InGaPSb [Pmm2], -1.6% equibiaxial strain in (001)
functional: CHGNet 0.3.0 (machine-learned potential)
remark: doubtful: it relaxed to a cell whose proportions differ from the given one's by over 8%; without LO-TO splitting
top zone-centre optical mode: 216 1/cm

Li2AgBi [Cmcm]
functional: DFT-PBE
remark: without LO-TO splitting
top zone-centre optical mode: 340 1/cm

LiPtCdGa [F-43m]
functional: DFT-PBE
remark: without LO-TO splitting
top zone-centre optical mode: 309 1/cm

wurtzite lithium chloride, -2.4% equibiaxial strain in (0001)
functional: DFT-PBE
remark: without LO-TO splitting
top zone-centre optical mode: 379 1/cm
measured: LiCl (Fm-3m): highest zone-centre phonon = 201 cm⁻¹ (film, far-infrared transmission)

β-silicon nitride, under biaxial strain of +2.4% in the (0001) plane, other dimensions fixed
functional: non-SCC DFTB (tight binding)
remark: without LO-TO splitting
top zone-centre optical mode: 1028 1/cm
measured: unstrained Si3N4 (P63/m): highest zone-centre phonon = 1047 cm⁻¹ (Raman)

SnGeO4 [Cmmm]
functional: AM05
remark: without LO-TO splitting
top zone-centre optical mode: 757 1/cm

MgZnO2 [R-3m]
functional: DFT-PBEsol
remark: without LO-TO splitting
top zone-centre optical mode: 535 1/cm

CdZnSeTe [R3m]
functional: Stillinger-Weber (force field)
remark: without LO-TO splitting
top zone-centre optical mode: 297 1/cm

Cd2SeTe [P3m1], +1.6% biaxial strain in the (0001) plane, other dimensions held
functional: PET-OMat-S (machine-learned potential)
remark: without LO-TO splitting
top zone-centre optical mode: 156 1/cm

Cd3Mg2S4Se [R3m]
functional: PET-OMat-S (machine-learned potential)
remark: without LO-TO splitting
top zone-centre optical mode: 351 1/cm

tungsten telluride, sheet
functional: CHGNet 0.3.0 (machine-learned potential)
remark: without LO-TO splitting
top zone-centre optical mode: 184 1/cm

Al4PAs3 [Cm], -2.25% equibiaxial strain in (001)
functional: DFT-PBEsol
remark: without LO-TO splitting
top zone-centre optical mode: 420 1/cm

InAlO3 [R32]
functional: DFT (LDA)
remark: without LO-TO splitting
top zone-centre optical mode: 686 1/cm

Cd3ZnSe4 [Pm]
functional: DFT (LDA)
remark: without LO-TO splitting
top zone-centre optical mode: 227 1/cm

bismuth arsenide [R3m], lattice fixed to that of BiSb
functional: DFT-PBEsol
remark: without LO-TO splitting
top zone-centre optical mode: 141 1/cm

cadmium(II) chloride, sheet
functional: SCAN
remark: without LO-TO splitting
top zone-centre optical mode: 214 1/cm